Calculated properties

HSE06 gives Ba2Cl6Sr (P-62m) a formation energy of -2.7 eV/atom.
r2SCAN gives Ta4ReMo2Ir (Pmmm) a formation energy of -0.4 eV/atom.
r2SCAN+SOC predicts that Mo4Nb5Ru (P4/mmm) (remark: doubtful: it includes the strain energy of another functional's geometry) has a formation energy of -0.2 eV/atom.
PBEsol predicts that ordered EuZn2Si1.5Ge0.5 (Amm2) has a formation energy of -0.4 eV/atom.
r2SCAN+D3(BJ) predicts that Pd3S8V2 (P-3m1) has a formation energy of -0.7 eV/atom.
LDA gives ordered AlTeBr0.25Cl0.25I0.5 (P1) (remark: doubtful: it includes the strain energy of another functional's geometry) a formation energy of -0.8 eV/atom.
PBEsol predicts that As3O24Sb5Zn12 (P1) has a formation energy of -1.4 eV/atom.
r2SCAN predicts that Cr3Mo4 (I4/mmm) has a formation energy of 0.2 eV/atom.
PET-OMat-S+D3(BJ) (machine-learned potential) gives Fe5GeRuSi2Ti3 (Cm) a formation energy of -0.7 eV/atom.
SevenNet-0 (machine-learned potential) predicts that In2MgRu (Cmcm) has a formation energy of -0.1 eV/atom.
PBEsol gives Bi2Sc3Te (C2/c) a formation energy of -0.9 eV/atom.
SevenNet-0+D3(BJ) (machine-learned potential) predicts that AsMgPSn (Cc) has a formation energy of -0.3 eV/atom.
PBEsol predicts that Sc2TiMnSi2 (P-4m2) has a formation energy of -0.7 eV/atom.
LDA gives CaMgSe4Zn2 (Amm2) (remark: doubtful: it includes the strain energy of another functional's geometry) a formation energy of -1.0 eV/atom.
HSE06 gives AuCu3 (Pmmm) (remark: doubtful: it includes the strain energy of another functional's geometry) a formation energy of 0.0 eV/atom. Experiment gives AuCu3 (Pm-3m) a formation enthalpy of -29 kJ/mol, or -0.074 eV/atom (320 K).
r2SCAN+D3(BJ) gives SSe3SnTi (Pm) a formation energy of -0.9 eV/atom.
BEEF-vdW predicts that ordered GaP0.2As0.4Sb0.4 (Cm) (remark: doubtful: it includes the strain energy of another functional's geometry) has a formation energy of -0.2 eV/atom.
HSE06 gives Cu6MgZn6 (P6/mmm) (remark: doubtful: it includes the strain energy of another functional's geometry) a formation energy of -0.1 eV/atom.
PBEsol predicts that Zr3Ti3Ge2Si (P-62m) has a formation energy of -0.8 eV/atom.
PBEsol predicts that MgTe (Pmmn) has a formation energy of -0.8 eV/atom. As measured, MgTe (P63mc) has a formation enthalpy of -208 kJ/mol (powder, tabulated experimental enthalpy).
PET-OMAD-S (machine-learned potential) gives MgPdPtZr (F-43m) a formation energy of -0.9 eV/atom.
r2SCAN+rVV10 predicts that CdHg2Zn2Se5 (R3m) has a formation energy of -0.5 eV/atom.
SevenNet-l3i5+D3(BJ) (machine-learned potential) predicts that ordered In0.6Ga0.4As0.4Sb0.6 (C2) has a formation energy of -0.1 eV/atom.
PBEsol predicts that CoCuIrRh (P3m1) has a formation energy of 0.1 eV/atom.